First-principles data

As4Se3Te3 in Cm; M08-SO; computed band-gap energy: 2.37 eV [expt.: As2Se1.5Te1.5 (alloy, amorphous): optical gap = 0.94 eV (optical absorption edge)]
GaScY in P4/nmm; PBEsol; volume per atom: 23.2 A^3/atom
CuSiV₂ in P4/mmm; PET-OMat-S (machine-learned potential); volume per atom: 12.7 A^3/atom
PtSiTi in P6₃mc; PBEsol; softest optical mode frequency at q = 0 (negative if unstable): 96.48 cm^-1
Li2PdAl in F-43m; PBEsol; mass density: 4.450 g/cm3; mean nearest-neighbour distance: 2.613 Å; cell parameter a: 6.035 Å; ⟨d⟩ from the Al site to its 8 NNs: 2.613 Å [expt.: a = 6.033 Å (diffraction)]
CoIr₃Pt₈ in C2/m; PBEsol; volume per atom: 14.5 A^3/atom
Ge₃Pb₂Sn₃ in R3m; PET-OMAD-S (machine-learned potential); volume per atom: 31.7 A^3/atom
CrNb₅ in Cmmm; r²SCAN-L; near-Fermi-level density of states (DOS, window half-width ≈ 0.2 eV): 1.322 states/eV per atom
GaInLi₂Se₄ in I-4, pressure: 4.5 GPa; PBEsol; low-frequency dielectric constant: 8.8
C₂InNb₄P in P-6m2; PBEsol (remark: without LO-TO splitting); maximum zone-center phonon frequency (no LO-TO splitting): 636 cm^-1
LaMnSi2 in Cmcm; HSE06; volume per atom: 20.1 A^3/atom [expt.: volume = 18.86 Å³/atom (293 K, diffraction)]
STe₄Zn₅ in Imm2; PBEsol; ΔHf: -0.46 eV per atom
PdTi₂Zr in P4/mmm; r2SCAN; near-Fermi-level density of states (DOS, window half-width ≈ 0.2 eV): 0.961 states/eV per atom; average Fermi velocity: 2.863 10⁵ m/s; Drude ħω_p (rms average over x, y and z): 3.842 eV; ωp (basal plane): 4.185 eV; c-axis Drude plasma frequency: 3.043 eV; ρ × λ (directional average): 11.61 10⁻¹⁶ Ω m²
Ni5Ge in Cmmm; r2SCAN; near-Fermi-level density of states (DOS, window half-width ≈ 0.2 eV): 0.828 states/eV per atom; spin polarization near the Fermi level: -56.43 %; largest local magnetic moment (spin contribution): 0.503 μ_B
Ca₂PdSn₃ in Cm; PBEsol (remark: without LO-TO splitting); maximum zone-center phonon frequency (no LO-TO splitting): 188 cm^-1
LiYSTe in P3m1; LDA (VWN); orientationally averaged effective hole mass (harmonic average): 0.364 m_e
HfMo₃Nb₆Zr₂ in Cmmm; MACE-MPA-0 (machine-learned potential); volume per atom: 18.5 A^3/atom
KLiS₂Zn in I-4m2; PET-OMat-S (machine-learned potential); volume per atom: 21.1 A^3/atom
Br₄LiNaSr in Cm; PBEsol; ΔHf: -1.89 eV per atom
As₂CdMgP₂Sn₂ in P1, -1.5% strain applied along the [100] axis; HSE06; computed band-gap energy: 1.25 eV
BNbRu in P-62m; MACE-MPA-0 (machine-learned potential); VRH shear modulus G: 116.7 GPa; VRH Young's modulus: 307.2 GPa; C11: 439.9 GPa; C12: 189.7 GPa; C13: 231.3 GPa; C33: 336.9 GPa
CdHgSe₃Zn in Cc, +1% strain applied along the [010] axis; Stillinger-Weber (force field); volume per atom: 26.2 A^3/atom
In4S3SeTe2 in R3m; r²SCAN+D3(BJ); ΔHf: -0.60 eV per atom
BiFTe in P3m1; HSE06+D3; volume per atom: 25.7 A^3/atom